First-principles data

At the DFT (PBE) level, Ba₃MgS₄ (#217) shows a net spin moment of 0.00 μB/atom.

According to r2SCAN meta-GGA, PtGeS (#29) has a mass density of 9.70 g/cm^3, a formation energy ΔE_cp relative to the most competing phases of -215 meV per atom and an atomisation energy per atom of 4.85 eV/atom.

At the r2SCAN+U level, CoFeF₆ (#2) shows a net spin moment of 0.12 μB/atom.

According to derived from G0W0@HSE06, tetragonal bismuth oxychloride has an E_g(G0W0) − E_g(HSE06) of 0.71 eV.

According to r2SCAN meta-GGA, NaAlSi (P4/nmm) has an E_f of -0.15 eV/atom.

At the GW (G0W0@HSE06) level, PtSnTe (#198) (start: HSE06) shows a calculated band gap E_g of 0.42 eV.

At the r2SCAN+D4 level, RhTeI (#156) shows an E_f of -0.41 eV/atom.

In the lab, GdMgAu (P-62m) shows a volume of 22.72 Å³/atom (diffraction). According to DFT (PBE), GdMgAu (P-62m) has a volume per atom of 23.6 A^3/atom.

According to DFT (PBE), ThSiS (#129) has an E_f of -1.34 eV/atom.

According to r2SCAN meta-GGA, Rb₃Ag₃As₂ (#166) has an E_f of -0.43 eV/atom.

According to r2SCAN meta-GGA, YbCoGa₅ (#123) has a shear modulus of 64 GPa and an E of 156 GPa.

According to r2SCAN meta-GGA, Ruddlesden-Popper K₃Mn₂F₇ has a mass density of 3.19 g/cm^3, a formation energy ΔE_cp relative to the most competing phases of -1 meV per atom and an atomisation energy per atom of 4.25 eV/atom.

According to r2SCAN+rVV10, FeSBr (#31) has a volume per atom of 24.8 A^3/atom.

At the DFT (PBE) level, Rb₂GeS₃ (#12) shows an E_f of -0.96 eV/atom.

According to r2SCAN meta-GGA, ScRuSn (#189) has a calculated band gap E_g of 0.00 eV.

According to r2SCAN meta-GGA, Y6PoO12 (R-3) has an E_f of -3.29 eV/atom.

According to r2SCAN+U, Y2VO5 (C2/c) has a mass density of 4.56 g/cm^3 and a formation energy ΔE_cp relative to the most competing phases of 68 meV per atom.

At the r2SCAN+U level, Cs₂NbVBr₆ (#164) shows a formation energy ΔE_cp relative to the most competing phases of 45 meV per atom.

At the r2SCAN+U level, CoAs₂O₄ (#4) shows a net spin moment of 0.00 μB/atom.

According to r2SCAN meta-GGA, AlSbO₂F₄ (#14) has a bulk modulus of 59 GPa.

At the r2SCAN meta-GGA level, NaNbO₃ (sodium niobate) (#155) shows a net spin moment of 0.00 μB/atom.

According to DFT (PBE), fluorite-type terbium dihydride has a bulk modulus of 82 GPa.

When TiSi2 (Fddd) is measured, the volume is 14.14 Å³/atom (diffraction). According to DFT (PBE), TiSi₂ (titanium disilicide) (#141) has a volume per atom of 14.3 A^3/atom.

According to DFT (PBE), Hf₂WRe₃ (#194) has a shear modulus of 74 GPa and an E of 201 GPa.

In experiments on Na3Cd2IrO6 (C2/m), the volume is 12.34 Å³/atom (diffraction). According to DFT (PBE), Na3Cd2IrO6 (C2/m) has a volume per atom of 12.9 A^3/atom.

According to r2SCAN+rVV10, KRuO₃ (#167) has a maximum local moment m_max of 1.37 μB, a magnetization of 0.00 T and an energy of the lowest non-ferromagnetic order relative to the ferromagnetic state of -263 meV per magnetic atom.

According to r2SCAN meta-GGA, CuNi₂(HPO₄)₂(OH)₂ (#14) has a net spin moment of 0.00 μB/atom.

Experimentally, NaCoF3 (Pnma) has a volume of 11.83 Å³/atom (293 K, diffraction). According to r2SCAN+U, perovskite NaCoF₃ has a volume per atom of 11.7 A^3/atom.

According to r2SCAN+rVV10, NbSiSe₄Br₄ (#1) (no spin) has a calculated band gap E_g of 1.08 eV.

According to r2SCAN+rVV10, CdPo (F-43m) has an E_f of -0.30 eV/atom.

According to r2SCAN+rVV10, GaCrS₂ (#160) has a volume per atom of 18.3 A^3/atom.

At the HSE06 hybrid DFT level, SrZrN2 (R-3m) shows an E_f of -1.40 eV/atom.